Calculated properties

- rock-salt indium(III) phosphide in No. 225: r2SCAN lattice parameter a 5.495 Å, mass density 5.835 g/cm³, mean distance to the closest neighbouring atom 2.748 Å, shortest In–neighbor distance in the first coordination shell 2.748 Å, maximum first-shell bond length around indium 2.748 Å [experimental value: InP (F-43m): density 4.79 g/cm³ (theoretical density)]
- GaAuCs2H6 in No. 8: PBEsol lattice parameter a 8.506 Å, b-axis lattice constant 8.632 Å, length of lattice vector c 6.551 Å, mass density 4.787 g/cm³, mean distance to the closest neighbouring atom 1.873 Å, interaxial angle β in the conventional cell 129.0 deg
- Zr2V3Al in R-3m: r2SCAN lattice parameter a 5.084 Å, length of lattice vector c 13.58 Å, mass density 5.938 g/cm³, mean distance to the closest neighbouring atom 2.718 Å
- Ga2Al3Sb2As3 in No. 8, -0.5% (001) biaxial strain: HSE06 lattice parameter a 13.70 Å, b-axis lattice constant 4.133 Å, length of lattice vector c 10.16 Å, mass density 4.558 g/cm³, mean distance to the closest neighbouring atom 2.494 Å, shortest Ga–neighbor distance in the first coordination shell 2.452 Å
- Sn2MoHfS8 in No. 12, +1.5% (010) biaxial strain: r2SCAN lattice parameter a 12.80 Å, b-axis lattice constant 7.354 Å, length of lattice vector c 7.194 Å, mass density 4.505 g/cm³, mean distance to the closest neighbouring atom 2.491 Å, shortest Sn–neighbor distance in the first coordination shell 2.578 Å
- In2Ga2AsP3 in R3m, at 1 GPa: r2SCAN lattice parameter a 4.018 Å, length of lattice vector c 40.30 Å, mass density 4.746 g/cm³, mean distance to the closest neighbouring atom 2.377 Å, shortest P–neighbor distance in the first coordination shell 2.186 Å, maximum first-shell bond length around phosphorus 2.450 Å
- ZnFeLa2O6 in No. 148, at p = 20 GPa: PBEsol lattice parameter a 5.334 Å, length of lattice vector c 12.69 Å, mass density 7.887 g/cm³, mean distance to the closest neighbouring atom 1.949 Å, shortest La–neighbor distance in the first coordination shell 2.382 Å, maximum first-shell bond length around lanthanum 2.649 Å
- AlGaMn4 in No. 65: r2SCAN lattice parameter a 3.928 Å, b-axis lattice constant 8.812 Å, length of lattice vector c 3.928 Å, mass density 7.730 g/cm³, mean distance to the closest neighbouring atom 2.398 Å, shortest Ga–neighbor distance in the first coordination shell 2.510 Å
- CuAg2C3N3S3 in Cm, +1.2% biaxial strain in the (001) plane: r2SCAN lattice parameter a 7.173 Å, b-axis lattice constant 12.40 Å, length of lattice vector c 6.048 Å, mass density 3.002 g/cm³, mean distance to the closest neighbouring atom 1.521 Å, shortest S–neighbor distance in the first coordination shell 1.658 Å
- InAuI2 in C2/m, +0.5% uniaxial strain along [100]: r2SCAN lattice parameter a 10.70 Å, b-axis lattice constant 6.164 Å, length of lattice vector c 5.872 Å, mass density 5.831 g/cm³, mean distance to the closest neighbouring atom 2.683 Å, shortest Au–neighbor distance in the first coordination shell 2.599 Å
- Nb4Si3GeSe4 in I-42m: r2SCAN+D3(BJ) lattice parameter a 4.867 Å, length of lattice vector c 18.64 Å, mass density 6.353 g/cm³, mean distance to the closest neighbouring atom 2.582 Å
- CdMgS2 in No. 160, -0.75% (0001) biaxial strain: r2SCAN lattice parameter a 4.049 Å, length of lattice vector c 20.09 Å, mass density 3.507 g/cm³, mean distance to the closest neighbouring atom 2.466 Å, shortest Mg–neighbor distance in the first coordination shell 2.439 Å, maximum first-shell bond length around magnesium 2.459 Å
- ZnCdSe2 in No. 115, +2% (001) biaxial strain: r2SCAN lattice parameter a 4.231 Å, length of lattice vector c 5.809 Å, mass density 5.361 g/cm³, mean distance to the closest neighbouring atom 2.529 Å, shortest Se–neighbor distance in the first coordination shell 2.488 Å, maximum first-shell bond length around selenium 2.649 Å
- AlB2As3 in No. 119, at p = 10 GPa: r2SCAN lattice parameter a 3.464 Å, length of lattice vector c 15.32 Å, mass density 4.937 g/cm³, mean distance to the closest neighbouring atom 2.113 Å, shortest Al–neighbor distance in the first coordination shell 2.331 Å, maximum first-shell bond length around aluminum 2.331 Å
- Ti5ZrC6 in No. 123: PBEsol lattice parameter a 3.095 Å, length of lattice vector c 13.06 Å, mass density 5.343 g/cm³, mean distance to the closest neighbouring atom 2.131 Å
- Ta2W2O11 in R-3m: HSE06+D3 lattice parameter a 5.643 Å, length of lattice vector c 25.72 Å, mass density 6.359 g/cm³, mean distance to the closest neighbouring atom 1.810 Å
- rock-salt TiN in Fm-3m: r2SCAN lattice parameter a 4.240 Å, mass density 5.393 g/cm³, mean distance to the closest neighbouring atom 2.120 Å, average distance from Ti to its 6 nearest neighbors 2.120 Å [experimental value: a = 4.24 Å (rock salt, 300 K), density 5.43 g/cm³ (theoretical density)]
- CdK2GeO4 in No. 82: r2SCAN lattice parameter a 5.928 Å, length of lattice vector c 7.544 Å, mass density 4.099 g/cm³, mean distance to the closest neighbouring atom 2.060 Å
- PbSn2Si in No. 156, at p = 4.5 GPa: r2SCAN lattice parameter a 4.360 Å, length of lattice vector c 14.55 Å, mass density 6.552 g/cm³, mean distance to the closest neighbouring atom 2.617 Å, shortest Pb–neighbor distance in the first coordination shell 2.656 Å, maximum first-shell bond length around lead 2.824 Å
- InNiIrSc in No. 216: r2SCAN lattice parameter a 6.351 Å, mass density 10.65 g/cm³, mean distance to the closest neighbouring atom 2.750 Å
- La6As2SbBi3 in No. 12: r2SCAN lattice parameter a 20.02 Å, b-axis lattice constant 4.580 Å, length of lattice vector c 9.201 Å, mass density 7.014 g/cm³, mean distance to the closest neighbouring atom 3.183 Å, interaxial angle β in the conventional cell 103.5 deg
- ZnBeSeTe in No. 160, +4.5% strain applied along the [1-100] axis: r2SCAN lattice parameter a 4.133 Å, length of lattice vector c 19.40 Å, mass density 5.023 g/cm³, mean distance to the closest neighbouring atom 2.348 Å, shortest Se–neighbor distance in the first coordination shell 2.221 Å, maximum first-shell bond length around selenium 2.508 Å
- Pd5Rh in No. 123: r2SCAN lattice parameter a 2.754 Å, length of lattice vector c 11.64 Å, mass density 11.94 g/cm³, mean distance to the closest neighbouring atom 2.727 Å, shortest Pd–neighbor distance in the first coordination shell 2.699 Å, maximum first-shell bond length around palladium 2.781 Å
- CdHgC4N4S4 in No. 82: r2SCAN lattice parameter a 11.62 Å, mass density 3.160 g/cm³, mean distance to the closest neighbouring atom 1.476 Å, shortest N–neighbor distance in the first coordination shell 1.166 Å, maximum first-shell bond length around nitrogen 1.166 Å [experimental value: a = 11.49, c = 4.25 Å (single crystal, X-ray diffraction), density 3.25 g/cm³ (calculated from X-ray cell)]
- anti-CdI2-type dititanium oxide: r2SCAN lattice parameter a 2.953 Å, length of lattice vector c 4.810 Å, mass density 5.109 g/cm³, mean distance to the closest neighbouring atom 2.139 Å, shortest Ti–neighbor distance in the first coordination shell 2.139 Å, maximum first-shell bond length around titanium 2.139 Å [experimental value: a = 2.96 Å (anti-CdI2 type, 298 K), density 5 g/cm³ (hexagonal, X-ray density)]
- RbPN2 in No. 227: HSE06 lattice parameter a 7.461 Å, mass density 4.621 g/cm³, mean distance to the closest neighbouring atom 1.985 Å
- PtIrCa2N2 in No. 47: r2SCAN lattice parameter a 3.711 Å, b-axis lattice constant 3.782 Å, length of lattice vector c 7.139 Å, mass density 8.212 g/cm³, mean distance to the closest neighbouring atom 2.109 Å
- La4Se3SAt4 in Cm: r2SCAN+D3(BJ) lattice parameter a 22.75 Å, b-axis lattice constant 4.847 Å, length of lattice vector c 8.409 Å, mass density 6.008 g/cm³, mean distance to the closest neighbouring atom 3.089 Å, interaxial angle β in the conventional cell 97.06 deg
- Zn3LiKO4 in No. 8: r2SCAN lattice parameter a 11.51 Å, b-axis lattice constant 3.314 Å, length of lattice vector c 8.098 Å, mass density 4.613 g/cm³, mean distance to the closest neighbouring atom 2.024 Å, interaxial angle β in the conventional cell 134.5 deg
- Nb3V2Fe in P2/m: PBEsol lattice parameter a 4.367 Å, b-axis lattice constant 3.079 Å, length of lattice vector c 6.904 Å, mass density 8.230 g/cm³, mean distance to the closest neighbouring atom 2.647 Å, average distance from Fe to its 8 nearest neighbors 2.653 Å
- La2Mg in No. 139: PBEsol lattice parameter a 3.914 Å, length of lattice vector c 12.27 Å, mass density 5.338 g/cm³, mean distance to the closest neighbouring atom 3.371 Å
- trigonal Se in P3121, -2% biaxial strain in the (0001) plane: r2SCAN+D3(BJ) lattice parameter a 4.230 Å, mass density 5.008 g/cm³, ε_⊥ (normal to the (0001) plane) 0.948 % [experimental value: unstrained Se (gray (hexagonal), P3121): a = 4.36, c = 4.95 Å; unstrained Se (metallic, P3121): density 4.79 g/cm³ (298 K)]